DFT results

compound  symmetry  system  theory  volume [Å3/atom]  observed
Co2PI  No. 187  at 10 GPa  DFT-PBE  14.7  -
RuIrSi4  No. 123  -  PET-OMat-S (machine-learned potential)  15.6  -
Ga2Al3P3As2  No. 8  (100) biaxial strain, ε = -3%  SevenNet-0 (machine-learned potential)  21.1  -
HfZrMo4  No. 216  at 5 GPa  DFT-PBEsol  17.3  -
Sn7C  No. 156  -  GFN1-xTB (tight binding)  28.3  -
Ba2Rh2N3F3  No. 42  -  SevenNet-l3i5 (machine-learned potential)  21.0  -
Mn2CuAl  No. 47  -  DFT (LDA)  11.7  -
GaAl2P3  No. 44  -  PET-MAD-S 1.6 (machine-learned potential)  20.4  -
MgHgSe2  No. 160  (10-10) biaxial strain, ε = -1%  DFT-PBEsol  27.9  -
Co6ZrSiGe5  No. 187  uniaxial strain ε = +0.5% along [1-100]  DFT-PBEsol  12.7  -
Nd5Pr3Ni2Cd2  No. 216  -  DFT-PBE  28.4  -
Sc4GaN5  No. 12  -  PET-MAD-S 1.6 (machine-learned potential)  10.9  -
thortveitite-type Mg2As2O7  -  uniaxial strain ε = +1% along [100]  DFT-PBE  12.3  unstrained Mg2As2O7 (C2/m): volume 11.77 Å³/atom (diffraction)
Ca3Pt3CdPb  R-3m  -  DFT-PBE  23.7  -
Ag  R-3m  -  DFT-PBEsol  16.7  Ag (Fm-3m): volume 17.06 Å³/atom (diffraction)
K4ZnAs2  No. 20  -  DFT-r2SCAN  33.5  K4ZnAs2 (R-3m): volume 36.67 Å³/atom (293 K, diffraction)
CaCrSnO5  No. 15  -  PBE+U  13.6  -
BaSrPb2O6  No. 51  33% unlike-species pairs, Pmma ordering  DFT (LDA)  15.2  -
Cd4S3Te  No. 156  -  DFT-PBEsol  27.0  -
Pb3Si5  No. 25  (001) biaxial strain, ε = +1%  PET-OMat-S (machine-learned potential)  27.7  -
MgZn6O7  No. 44  -  rigid-ion Morse (force field)  11.7  -
Na4Br3Cl  No. 221  at 0.5 GPa  rev-vdW-DF2  24.6  -
Pb4SSe2Te  Pmm2  at 1.5 GPa  PET-OMat-S (machine-learned potential)  29.9  -
Pr2Cu9Mn3As7  No. 6  -  DFT-PBE  16.3  Pr2Cu9Mn3As7 (P-6): volume 16.13 Å³/atom (173 K, diffraction)
W4Se7Te  No. 156  (0001) biaxial strain, ε = +3%  PBE+D3(BJ)  21.4  -
4H-SnS2  P63mc  -  PBE+D3  23.3  -
Si2SnGe  No. 157  (0001) biaxial strain, ε = -3%  DFT-r2SCAN  22.9  -
InAlO3  No. 221  at 6 GPa  DFT (LDA)  9.4  -
NbMnB  No. 189  -  DFT (LDA)  10.7  -
Pb4S3Se  R-3m  -2% biaxial strain in the (0001) plane  DFT-PBEsol  25.8  -
MgZnF4  No. 113  (001) biaxial strain, ε = +2%  DFT-PBE  12.1  -
HfSiO4  No. 187  -  SevenNet-0 (machine-learned potential)  23.4  HfSiO4 (I41/amd): volume 10.73 Å³/atom (diffraction)